First-principles data

We ran PET-OMat-S (machine-learned potential) on RuCoNi2Si8 (P4mm) (-4.5% biaxial strain in the (100) plane, other dimensions held) and found that its energy relative to the unstrained structure is 66.93 meV/atom and its mean in-plane stress (negative in compression) is -19.80 GPa.
When PbAl$_2$ZrO$_6$ (I$\bar{4}$2m) (under 10 GPa pressure) is calculated with PET-OMat-S (machine-learned potential), the volume is 10.1 Å³ per atom.
When Pd$_4$Au$_3$Ag (C2/m) (ε$_{biax}$ = -1.5% in the (100) plane) is calculated with EAM (force field), the volume is 15.7 Å³ per atom.
When Sn5Ge2Si3 (R3m) is calculated with GFN1-xTB (tight binding) (remark: without LO-TO splitting), the maximum zone-center phonon frequency (no LO-TO splitting) is 426 cm-1.
When BaSrSn$_2$S$_6$ (Imm2) is calculated with HSE06@PBE, the computed electronic band gap is 0.56 eV.
When AlB7N8 (Fmm2) is calculated with GFN1-xTB (tight binding) (remark: doubtful: it relaxed to a cell whose proportions differ from the given one's by over 8%), the computed electronic band gap is 2.12 eV.
We ran DFT-PBE on antiperovskite Sc3InN (Pm-3m) and found that its lowest ω$_{opt}$(Γ) (< 0 if imaginary) is 147.3 cm-1.
We ran r2SCAN0 on SnSiGe$_2$ (Pmm2) (ε$_{biax}$ = -3% in the (010) plane) (remark: doubtful: the step to a band edge, which was taken from another method's bands, may not hold here) and found that its computed E$_g$ (direct) is 1.070 eV.
We ran DFT-PBEsol on FeCo2Si (Fm-3m) (+1% biaxial strain in the (001) plane, other dimensions held) and found that its computed electronic band gap is 0.00 eV.
When In2GeHfO7 (Cm) is calculated with DFT-PBEsol (remark: doubtful), the m$_h$* (harmonic average over directions) is 4.059 m₀.
We ran DFT-r2SCAN on yttria (P4$_2$/mcm) and found that its volume is 16.0 Å³ per atom. In experiments on Y2O3 (Ia-3), the volume is 14.90 Å³/atom (295 K, diffraction).
When CsCl-type CoFe (ε$_{biax}$ = -3% in the (001) plane) is calculated with EAM (force field), the energy relative to the unstrained structure is 7.772 meV/atom and the mean in-plane stress (negative in compression) is -3.416 GPa.
When SiGe (I$\bar{4}$m2) is calculated with DFT-PBE, the formation energy is 0.32 eV atom⁻¹.
We ran DFT-PBE on copper chromite (Fd$\bar{3}$m) (remark: doubtful) and found that its DOS within ~0.4 eV of E$_F$ is 0.505 states/eV per atom and its near-E$_F$ spin polarization is 98.75 %.
We ran DFT (LDA) on FeI$_3$O$_9$ (P6$_3$) (remark: not the ground state; doubtful: it relaxed to a cell whose proportions differ from the given one's by over 8%) and found that its formation energy is -0.53 eV atom⁻¹.
When ScGaN$_2$ (C2/m) (at the lattice parameters of ScInN$_2$) is calculated with DFT-PBEsol, the mean nearest-neighbor separation is 2.123 Å and the average nearest-neighbor distance at the 6-coordinate Ga site is 2.278 Å.
We ran PBE+D3(BJ) on CuIn$_2$ (P$\bar{3}$m1) and found that its DOS within ~0.2 eV of E$_F$ is 0.334 states/eV per atom and its avg. Fermi velocity v$_F$ is 11.06 10⁵ m/s.
When Pb$_4$S$_2$TeSe (Pm) is calculated with DFT (LDA) (remark: doubtful: it includes the strain energy of another functional's geometry), the formation energy is -0.44 eV atom⁻¹.
We ran DFT-r2SCAN on Zr$_4$Ge$_3$Sn (P3m1) and found that its DOS within ~0.2 eV of E$_F$ is 0.554 states/eV per atom.
We ran DFT-r2SCAN on barium disulfide (C2/c) ([100], [010] shear strain component = +6.75%) (remark: doubtful) and found that its m$_h$* (harmonic average over directions) is 1.455 m₀.
We ran EAM (force field) on Fe$_2$Co$_3$Pd$_3$ (Pmmm) and found that its shear modulus (VRH average) is 56.40 GPa and its isotropic Young's modulus in the Voigt–Reuss–Hill (VRH) scheme is 152.9 GPa.
When Cu$_3$GeO$_4$ (Cm) is calculated with rev-vdW-DF2, the volume is 11.2 Å³ per atom.
We ran DFT-r2SCAN on Cu$_3$Sn$_4$O$_{12}$ (Im$\bar{3}$) and found that its lattice constant a is 7.599 Å, its density is 6.489 g/cm3 and its mean nearest-neighbor separation is 1.918 Å.
We ran DFT-PBEsol on LaGdCuO4 (I4mm) and found that its DOS within ~0.4 eV of E$_F$ is 0.164 states/eV per atom, its near-E$_F$ spin polarization is 21.93 % and its maximum local spin moment is 6.772 Bohr magnetons.
We ran SevenNet-0 (machine-learned potential) on Cu$_3$V$_2$Sb$_4$ (P6$_3$/mmc) (-0.75% strain applied along the [1$\bar{1}$00] axis) and found that its volume is 18.8 Å³ per atom.
We ran DFT-PBEsol on BiInGa$_2$O$_6$ (R3) ([1$\bar{1}$00], [0001] shear strain component = +1.2%) and found that its electron effective mass is 0.56 m₀.
When B2 PtMn (Pm-3m) is calculated with WC (remark: not the ground state), the volume is 14.6 Å³ per atom. As measured, PtMn (P4/mmm) has a volume of 13.79 Å³/atom (diffraction).
When Th2BiN2 (I4/mmm) (at 2 GPa) is calculated with SCAN, the DOS within ~0.2 eV of E$_F$ is 0.170 states/eV per atom.
We ran DFT-PBEsol on cubic double perovskite ScPb$_2$SbO$_6$ and found that its lattice constant a is 8.091 Å, its density is 8.490 g/cm3, its mean nearest-neighbor separation is 2.166 Å, its shortest Sb nearest-neighbour distance is 1.982 Å and its maximum distance from Sb to its first-shell neighbors is 1.982 Å. Measurements on it find a = 8.105 Å (double perovskite).
We ran DFT-r2SCAN on Hf₂SrBaO₆ (P4/mmm) and found that its density is 7.965 g/cm3, its mean nearest-neighbor separation is 2.229 Å, its lattice constant a is 4.134 Å, its lattice parameter c is 8.268 Å and its average nearest-neighbor distance at the 6-coordinate Hf site is 2.067 Å.
We ran SevenNet-0+D3(BJ) (machine-learned potential) on ScAlN$_2$ (R$\bar{3}$m) and found that its volume is 9.8 Å³ per atom.
When WMoN2 (P-3m1) is calculated with DFT-r2SCAN, the DOS within ~0.2 eV of E$_F$ is 0.415 states/eV per atom and the avg. Fermi velocity v$_F$ is 7.710 10⁵ m/s.